K2NaZn2H5C4O14 (P21/c): calculated and measured properties

Volume. Measurements give 10.71 Å³/atom (diffraction). Calculations give 10.33 Å³/atom with r2SCAN+rVV10.